DFT results

Q: What does DFT-r2SCAN give for GaS4SrTl in P4/nbm, no. 125?
A: The calculated lowest direct bandgap is 2.182 eV.

Task: estimate the DFT-PBEsol result for Li2MnSe4Sn in I-4, no. 82 (biaxial ε∥ = +3%, (001) plane).
Answer: cell volume per atom 25.2 Å^3/atom

Q: What does r2SCAN+D3(BJ)-ATM give for AgPt3 in Cmmm, no. 65?
A: The cell volume per atom is 15.5 Å^3/atom.
As measured, AgPt3 (Pm-3m) has a volume of 14.83 Å³/atom (diffraction).

Q: What does DFT-r2SCAN give for Ca3N2 in P-3m1, no. 164 (biaxial ε∥ = +2.4%, (10-10) plane)?
A: The cell volume per atom is 17.5 Å^3/atom.